Simulation summary

compound & symmetry & case & theory & remark & energy of formation [eV per atom] & lab value \\
\hline
ordered Rh$_3$Al$_{2.5}$Ga$_{1.5}$ & Pm & - & r2SCAN & - & -0.86 & - \\
Ge$_2$In$_2$O$_5$ & P$\bar{3}$m1 & - & LDA & - & -1.32 & - \\
GaPt$_6$Ta & P4/mmm & - & HSE06 & - & -0.78 & - \\
HfTi3Ge4 & Pmmm & - & LDA & doubtful: it includes the strain energy of another functional's geometry & -0.53 & - \\
BaHfO$_8$Sb$_2$ & C2/m & - & mBEEF & - & -2.36 & - \\
IrRhGe4 & P4/mmm & - & LDA & doubtful: it includes the strain energy of another functional's geometry & -0.23 & - \\
ordered PtSSe$_{0.5}$Te$_{0.5}$ & P1 & P1 ordered phase, 58% dissimilar pairs & rev-vdW-DF2 & - & -0.40 & - \\
B$_2$Ni$_3$Y & P6/mmm & - & r2SCAN & - & -0.46 & - \\
Au$_3$Cu$_3$Pt$_2$ & P2/m & P2/m ordered phase, 67% dissimilar pairs & PBEsol & - & -0.07 & - \\
PdSn$_4$ & Ccce & - & r2SCAN & - & -0.15 & formation enthalpy -135 kJ/mol \\
C$_4$H$_4$GaI$_3$N$_2$ & P$\bar{1}$ & - & r²SCAN+rVV10 & - & -0.27 & - \\
Li$_2$MnScSe$_4$ & P2/m & - & PET-OMat-S (machine-learned potential) & - & -1.16 & - \\
Pd$_2$PtSn$_4$ & C2/m & - & PBEsol & - & -0.48 & - \\
Ag$_3$Au$_3$CoIn$_5$ & P3m1 & - & HSE06 & - & -0.02 & - \\
CsF$_6$Fe & R$\bar{3}$ & - & vdW-DF-cx & doubtful: it includes the strain energy of another functional's geometry & -2.40 & - \\
NbCo2Ag & Fm-3m & - & r2SCAN & - & 0.26 & - \\
BiC$_2$P$_3$Y$_8$ & Amm2 & - & r²SCAN+SOC & - & -0.93 & - \\
CMgNi$_2$Ru & P4/mmm & - & LAK & doubtful: it includes the strain energy of another functional's geometry & -0.08 & - \\
V5RhZn2 & P-4m2 & - & PBEsol & - & -0.14 & - \\
CuSSc$_2$ & Cmcm & - & r2SCAN & - & -1.21 & - \\
AlC$_2$SnTi$_6$ & Fm$\bar{3}$m & - & optB88-vdW & doubtful: it includes the strain energy of another functional's geometry & -0.62 & - \\
Al$_3$BN$_2$P$_2$ & P3m1 & - & r2SCAN & - & -0.42 & - \\
HfInZr$_6$ & Cmmm & Cmmm ordering & HSE06 & doubtful: it includes the strain energy of another functional's geometry & -0.08 & - \\
Fe3Se4 & Fd-3m & - & r2SCAN & not the ground state & -0.21 & Fe3Se4 (C2/m): formation enthalpy -235 kJ/mol, or -0.348 eV per atom (give or take 0.044, at 298 K) \\